{"compound": "Zr₂TaNbO₈F₂", "space_group": "P2, monoclinic", "method": "r²SCAN", "formation enthalpy [eV/atom]": -3.4}
{"compound": "MoPt₃Al₂", "space_group": "P4/mmm, tetragonal", "method": "r²SCAN", "density [g/cc]": 13.96, "mean nearest-neighbour (NN) spacing [Å]": 2.666, "a [Å]": 2.791, "unit-cell parameter c [Å]": 11.22, "average nearest-neighbor distance at the 8-coordinate Pt site [Å]": 2.704}
{"compound": "barium aluminum tantalate (Ba₂AlTaO₆)", "space_group": "Fm3̄m, cubic", "method": "PET-OMat-S (machine-learned potential)", "GH [GPa]": 89.63, "modulus of elasticity (Hill average) [GPa]": 227.1, "single-crystal elastic constant C11 [GPa]": 236.2, "single-crystal elastic constant C12 [GPa]": 125.2, "single-crystal elastic constant C44 [GPa]": 123.6, "highest phonon frequency at q = 0 for the cell used in the calculation [cm⁻¹]": 747.2}
{"compound": "rutile (titania)", "method": "vdW-DF-cx", "V/N [A^3/atom]": 10, "observed": "volume = 10.41 Å³/atom (diffraction)"}
{"compound": "L12 PtPd₃", "system": "-3% biaxial strain in the (001) plane, other dimensions held", "method": "r²SCAN", "near-Fermi-level density of states (DOS, window half-width ≈ 0.2 eV) [states/eV per atom]": 1.639, "strain energy [meV per atom]": 40.57, "mean in-plane stress σ∥ (positive = tensile) [GPa]": -15.98}
{"compound": "Ca₂In₃GaTe₈", "space_group": "Pm, monoclinic", "system": "+2.4% biaxial strain in the (010) plane", "method": "evGW0@r2SCAN", "computed minimum vertical band gap [eV]": 2.075}
{"compound": "iron(II) carbodiimide (FeCN₂)", "space_group": "R3̄m, rhombohedral", "system": "on the lattice of MnCN2", "method": "r²SCAN", "remark": "doubtful: the run may have ended in a false, metastable or unconverged electronic or spin state", "near-Fermi-level density of states (DOS, window half-width ≈ 0.4 eV) [states/eV per atom]": 0.503, "highest phonon frequency at q = 0 for the cell used in the calculation [cm⁻¹]": 1995}
{"compound": "pirquitasite (AZTS)", "space_group": "I4̄, tetragonal", "method": "r²SCAN", "V/N [A^3/atom]": 23}